[GAM] tetragonal Ni5CuGa4 (P4/mmm): electronic density of states near the Fermi level (within about 0.2 eV) = 0.496 states/eV per atom
[LDA] tetragonal RuCu2O5 (I4mm): electronic density of states near the Fermi level (within about 0.2 eV) = 0.234 states/eV per atom
[HSE06+D3(BJ)] monoclinic Cu2HfTe3 (P2_1/m): volume per atom = 23.6 Å3/atom [expt.: Cu2HfTe3 (C2/m): volume = 24.42 Å³/atom (diffraction)]
[PBEsol+SOC] cubic Ba2UZnO6 (Fm-3m), (001) plane strained biaxially by +1.5%: volume per atom = 14.7 Å3/atom
[HSE06] trigonal InBiSSe2 (P3m1): theoretical energy gap = 1.31 eV
[HSE06] Sr2AlNbO6 (Fm-3m), +1.2% uniaxial strain along [111]: theoretical minimum vertical band gap = 4.563 eV, total energy per atom referenced to zero strain = 1.635 meV/atom, uniaxial normal stress (compression negative) = 3.704 GPa
[r²SCAN] TiOF2 (P4/mmm): calculated density = 3.014 g cm⁻³, avg. NN distance r_NN = 1.895 Å, cell parameter a = 3.911 Å, unit-cell edge length c = 3.668 Å, mean distance between the titanium site and the 6 closest atoms = 1.915 Å [expt.: TiOF2 (cubic, Pm-3m): density = 3.09 g/cm³ (X-ray diffraction)]
[HSE06@PBE] In3GaTe4, sheet, -0.75% uniaxial strain along a shortest lattice vector: EA = 3.74 eV
[r2SCAN+rVV10] monoclinic Co2Rh3Pt2 (C2/m) (remark: doubtful: it includes the strain energy of another functional's geometry): formation enthalpy = -0.05 eV/atom
[MACE-MPA-0 (machine-learned potential)] hexagonal SiP2O7 (P6_3/m), (0001) plane strained biaxially by -2%: volume per atom = 11.6 Å3/atom [expt.: unstrained SiP2O7 (P21/c): volume = 11.01 Å³/atom (diffraction)]
[HSE06] Ca3ScPt4 (P4/mmm) (remark: doubtful): electronic density of states near the Fermi level (within about 0.2 eV) = 0.356 states/eV per atom
[r²SCAN] trigonal VTi2S2Se4 (P3m1): magnetization M = 0.12 μB per atom
[HSE06+D3] triclinic C6H16O4P2 (P-1): volume per atom = 8.8 Å3/atom [expt.: volume = 9.21 Å³/atom (294 K, diffraction)]
[GGA-PBEsol] CsCl-type MgO, pressure: 16 GPa: effective mass of electrons = 0.32 m₀
[PET-OMat-S (machine-learned potential)] InGaAl4P2As4 (C2/m): formation enthalpy = -0.15 eV/atom
[r²SCAN] cubic Co7Al (Fm-3m), (001) plane strained biaxially by -0.8%: calculated density = 8.242 g cm⁻³, avg. NN distance r_NN = 2.484 Å, d_min(Co–first shell) = 2.484 Å, largest Co–ligand distance in the first coordination shell = 2.511 Å, strain perpendicular to the (001) plane = 1.289 %
[GGA-PBEsol] orthorhombic Ba2CuO3 (Immm), (001) plane strained biaxially by -1.6%: volume per atom = 16.2 Å3/atom
[GGA-PBEsol] monoclinic ordered In0.625Ga0.375Se (Pm): volume per atom = 24.1 Å3/atom
[GGA-PBEsol] orthorhombic Mn2CoPd3 (Cmmm), using the Mn2CoNi3 cell parameters: magnetization M = 1.07 μB per atom
[GFN1-xTB (tight binding)] rhombohedral Nb7Ni (R-3m), +0.5% [11-20] uniaxial strain: total energy per atom referenced to zero strain = 0.170 meV/atom, uniaxial normal stress (compression negative) = 0.389 GPa
[rev-vdW-DF2] trigonal TaRe2Se4Te2 (P3m1): volume per atom = 23.5 Å3/atom
[rVV10] C28H30O2S2 (P-1): volume per atom = 9.2 Å3/atom [expt.: volume = 9.95 Å³/atom (293 K, diffraction)]
[r2SCAN+D3(BJ)] monoclinic Sr2CaI6 (C2/m): formation enthalpy = -2.17 eV/atom
[HSE06@PBE] monoclinic KO3Br (P2_1/m), using the KO3Cl cell parameters: theoretical energy gap = 5.75 eV
[LAK] Mo2RhPt (Cmmm), +4.5% shear strain between [100] and [010]: electronic density of states near the Fermi level (within about 0.2 eV) = 0.664 states/eV per atom, ⟨v_F⟩ = 5.018 10⁵ m/s, total energy per atom referenced to zero strain = 16.70 meV/atom, shear stress = 7.746 GPa
[PET-OMAD-S (machine-learned potential)] tetragonal Sr2Ca2Sb2S (I4/mmm): volume per atom = 31.9 Å3/atom
[GGA-PBEsol] cubic Cr4N (Pm-3m): Poisson's ratio from the Hill-averaged bulk and shear moduli = 0.325, longitudinal wave velocity of the polycrystalline aggregate = 8.006 km/s, polycrystalline shear wave velocity = 4.077 km/s, Debye temperature from elastic wave velocities = 623.3 K
[GGA-PBEsol] rhombohedral ordered Sn1.5Ge0.5Pb5 (R3m): electronic density of states near the Fermi level (within about 0.4 eV) = 0.268 states/eV per atom
[GGA-PBEsol] In3Bi3Te5Se (Cm): G_H = 14.80 GPa, E_Hill = 38.51 GPa, Poisson's ratio from the Hill-averaged bulk and shear moduli = 0.301, longitudinal wave velocity of the polycrystalline aggregate = 2.678 km/s, polycrystalline shear wave velocity = 1.430 km/s, Debye temperature from elastic wave velocities = 149.4 K
[v2-sregTM] Mn2AgSnSe4 (I-42m): magnetization M = 0.00 μB per atom
[DD-RSH-CAM] monoclinic C12H4Cl4S4 (P2_1/c), pressure: 3 GPa: theoretical minimum vertical band gap = 4.189 eV
[r²SCAN] hexagonal diamond Si (P6_3/mmc), (11-20) plane strained biaxially by -2.4%: cell parameter a = 3.775 Å, unit-cell edge length c = 6.190 Å, calculated density = 2.398 g cm⁻³, avg. NN distance r_NN = 2.315 Å, d_min(Si–first shell) = 2.315 Å, largest Si–ligand distance in the first coordination shell = 2.337 Å [expt.: unstrained Si (α): density = 2.33 g/cm³ (298 K); unstrained Si (δ, hP4, P63/mmc): a = 3.8, c = 6.28 Å (metastable, decompressed from β-Si)]